{"compound": "CLu3Pb", "space_group": "Pm-3m, #221", "method": "OFR2", "volume per atom [Å³/atom]": 21.1}
{"compound": "NbRe2S2Se4", "space_group": "P3m1", "method": "r2SCAN+D3(BJ)", "E_f [eV/atom]": -0.53}
{"compound": "MnSe2", "space_group": "P-3m1", "system": "spins parallel", "method": "r2SCAN+rVV10", "volume per atom [Å³/atom]": 20.9, "experiment": "MnSe2 (Pa-3): volume 22.02 Å³/atom (diffraction)"}
{"compound": "Ca2NiO4", "space_group": "Fd-3m, #227", "system": "lattice parameters set to Sr2NiO4 values", "method": "HSE06", "magnetization M [μB/atom]": 0.57}
{"compound": "CrMn2Ni", "space_group": "Fm-3m, #225", "method": "r2SCAN", "remark": "doubtful", "magnetization M [μB/atom]": 2.37}
{"compound": "Au3Nb", "space_group": "Pmmn, #59", "method": "PBEsol", "remark": "without LO-TO splitting", "top zone-centre optical mode [1/cm]": 190}
{"compound": "B2SSbZr4", "space_group": "P-6m2, #187", "method": "vdW-DF", "DOS within ~0.2 eV of E_F [states/eV per atom]": 0.422}
{"compound": "Ni3Se4V", "space_group": "P-42m, #111", "system": "(001) in-plane biaxial strain of +2%", "method": "MS0", "DOS within ~0.2 eV of E_F [states/eV per atom]": 1.012}
{"compound": "GaTa2", "space_group": "I4/mmm, #139", "system": "lattice parameters set to Ta2Cd values", "method": "SOGGA", "bulk modulus B_0 [GPa]": 112}
{"compound": "C4H2N10O7", "space_group": "Pc, #7", "system": "external pressure of 3 GPa", "method": "LDA", "remark": "doubtful", "electron effective mass [m_0]": 4.41}
{"compound": "Ac2HfN2S2", "space_group": "I4/mmm, #139", "system": "-1.5% [001] uniaxial strain", "method": "PBEsol", "direction-averaged hole mass m_h (harmonic mean) [m_0]": 0.339, "energy difference ΔE with respect to the unstrained lattice [meV atom⁻¹]": 2.567, "uniaxial stress (tension positive) [GPa]": -2.804}
{"compound": "AsOF", "space_group": "Cc", "system": "+2% biaxial strain in the (100) plane", "method": "rVV10", "volume per atom [Å³/atom]": 17.0}
{"compound": "HfNi8", "space_group": "I4/mmm, #139", "method": "PBEsol", "magnetization M [μB/atom]": 0.21}
{"compound": "CaF6MnZn", "space_group": "P312, #149", "method": "PBEsol+DMFT", "largest persistent d-electron local moment in the paramagnet [Bohr magnetons]": 4.919, "largest unscreened (instantaneous) d-shell local moment [Bohr magnetons]": 4.927}
{"compound": "BaCdO2", "space_group": "P4/mmm", "method": "r2SCAN+rVV10", "DOS within ~0.2 eV of E_F [states/eV per atom]": 0.156, "average Fermi velocity [10⁵ m/s]": 2.563}
{"compound": "UNi2P2", "space_group": "I4/mmm", "system": "+2.25% uniaxial strain along [110]", "method": "HISS", "magnetization M [μB/atom]": 0.46}
{"compound": "Cr4Nb5", "space_group": "I4/mmm, #139", "system": "lattice parameters set to V5Cr4 values", "method": "PBEsol", "DOS within ~0.2 eV of E_F [states/eV per atom]": 0.567}
{"compound": "KNaLiNiO2", "space_group": "I-4m2", "method": "PET-OMat-S (machine-learned potential)", "lowest optical phonon frequency at Γ (imaginary shown as negative) [1/cm]": -146.2}
{"compound": "Ta7Mo", "space_group": "I4/mmm", "system": "+0.5% biaxial strain in the (001) plane", "method": "LDA", "theoretical VBM–CBM gap [eV]": 0.00}
{"compound": "C2H8FN4O4P", "space_group": "Cc", "method": "r2SCAN+D3(BJ)", "remark": "doubtful", "electron effective mass [m_0]": 3.41}
{"compound": "MgO6SiY2", "space_group": "R-3, #148", "method": "PBEsol", "lowest optical phonon frequency at Γ (imaginary shown as negative) [1/cm]": 85.62, "average high-frequency dielectric constant": 4.227, "long-wavelength index of refraction (isotropic average)": 2.056, "birefringence (n_e − n_o)": -0.043}
{"compound": "Fe2BiNbO6", "space_group": "R3", "method": "rev-vdW-DF2", "magnetization M [μB/atom]": 0.80}
{"compound": "InAlPSb", "space_group": "P3m1", "system": "on the lattice of InGaPSb", "method": "BEEF-vdW", "Hill shear modulus [GPa]": 27.72, "VRH Young's modulus [GPa]": 70.26, "C11 [GPa]": 90.95, "C12 [GPa]": 34.64, "C13 [GPa]": 22.85, "C33 [GPa]": 110.8}
{"compound": "Cd3Hg2Se5", "space_group": "Imm2, #44", "method": "evGW@r2SCAN", "theoretical VBM–CBM gap [eV]": 0.53}
{"compound": "O4SrTi2", "space_group": "Cmcm, #63", "method": "MS2", "theoretical VBM–CBM gap [eV]": 0.00}
{"compound": "Ag2Br6Ru", "space_group": "R-3, #148", "method": "LDA (VWN)", "magnetization M [μB/atom]": 0.21}
{"compound": "PbPd2Sc2", "space_group": "P4/mbm, #127", "method": "PET-OMAD-S (machine-learned potential)", "volume per atom [Å³/atom]": 19.1}
{"compound": "Cd6LaSc", "space_group": "P4/mmm", "method": "r2SCAN", "DOS within ~0.2 eV of E_F [states/eV per atom]": 0.373}
{"compound": "F6HgMgRb2", "space_group": "Fm-3m, #225", "method": "r2SCAN", "Poisson's ratio (Voigt–Reuss–Hill average)": 0.327, "longitudinal acoustic velocity (polycrystalline average) [km s⁻¹]": 4.422, "shear sound speed (polycrystalline) [km s⁻¹]": 2.240, "Debye temperature from elastic constants [K]": 298.5}
{"compound": "Se6Sn5", "space_group": "R-3m, #166", "method": "vdW-DF2", "volume per atom [Å³/atom]": 31.3}
{"compound": "Co4Ga2MnV", "space_group": "R-3m, #166", "method": "r2SCAN", "volume per atom [Å³/atom]": 11.7}
{"compound": "Re2S7TeTi2", "space_group": "Pm, #6", "method": "LDA", "volume per atom [Å³/atom]": 17.8}